- Heusler Co2MnSi in Fm-3m, #225: DFT-r2SCAN net magnetic moment 1.2 μB/atom; vs measured: saturation moment per atom 1.235 μB (polycrystal, 4.2 K, magnetisation at 70 kOe)
- CdGa2HfN4 in P3m1, #156: DFT-HSE06 net magnetic moment 0.0 μB/atom
- LaCuTe2 in P21/c, #14: DFT-r2SCAN net magnetic moment 0.0 μB/atom
- YZr3AlGe3 in Pmm2, #25: DFT-r2SCAN net magnetic moment 0.0 μB/atom
- Hg4OF6 in P63mc, #186: DFT-r2SCAN net magnetic moment 0.0 μB/atom
- Ba2Pd2Sn in C2/c, #15: DFT-r2SCAN net magnetic moment 0.0 μB/atom
- SrTh4Co3Ni in Pmmn, #59: r²SCAN+rVV10 net magnetic moment 0.0 μB/atom
- Th2Ni5Ru3P in Amm2, #38: DFT-PBE net magnetic moment 0.0 μB/atom
- ScGeSbO6 in P-31c, #163: DFT-r2SCAN net magnetic moment 0.0 μB/atom
- ZnBe2O3 in Cmc21, #36: DFT-r2SCAN net magnetic moment 0.0 μB/atom
- ZrCu2Cd in Fm-3m, #225: DFT-PBE net magnetic moment 0.0 μB/atom
- Mo4ReP5 in Amm2, #38: DFT-r2SCAN net magnetic moment 0.0 μB/atom
- LaPt3 in Pm-3m, #221: r²SCAN+rVV10 net magnetic moment 0.0 μB/atom
- NaSiBO4 in P63, #173: DFT-r2SCAN net magnetic moment 0.0 μB/atom
- Pb5Mg2O12 in C2/m, #12: r²SCAN+rVV10 net magnetic moment 0.0 μB/atom
- Bi3O2Cl5 in P-1, #2: HSE06+D3 net magnetic moment 0.0 μB/atom
- DyFeNiSi2 in I-4m2, #119: DFT-r2SCAN (remark: 4f moments left out) net magnetic moment 0.0 μB/atom
- Zr6CCl12 in R-3, #148: r²SCAN+rVV10 net magnetic moment 0.0 μB/atom
- YBiO2S in P3m1, #156: HSE06+D3 net magnetic moment 0.0 μB/atom
- Na2PbZnO4 in I-4, #82: r²SCAN+rVV10 net magnetic moment 0.0 μB/atom
- TiNiSb in F-43m, #216: DFT-r2SCAN net magnetic moment 0.0 μB/atom
- K3BP2 in Immm, #71: r²SCAN+rVV10 net magnetic moment 0.0 μB/atom
- Sr3Pd2As2 in Imm2, #44: DFT-r2SCAN net magnetic moment 0.0 μB/atom
- LiTcO2F4 in P-421m: HSE06+D3 net magnetic moment 0.0 μB/atom
- Tl(BF4)F2 in P21, #4: r²SCAN+rVV10 net magnetic moment 0.0 μB/atom
- Hg2SiO4 in Fddd, #70: r²SCAN+rVV10 net magnetic moment 0.0 μB/atom
- Hg2AlTaO6 in R-3, #148: r²SCAN+rVV10 net magnetic moment 0.0 μB/atom
- trirutile Li2TiF6: DFT-r2SCAN net magnetic moment 0.0 μB/atom
- NiPdBi2 in Pmma, #51: DFT-r2SCAN net magnetic moment 0.0 μB/atom
- Pt6In2Ga2B in R-3m: DFT-r2SCAN net magnetic moment 0.0 μB/atom
- NaBO2 in R-3c: DFT-r2SCAN net magnetic moment 0.0 μB/atom
- SrPt in Cmcm: DFT-PBE net magnetic moment 0.0 μB/atom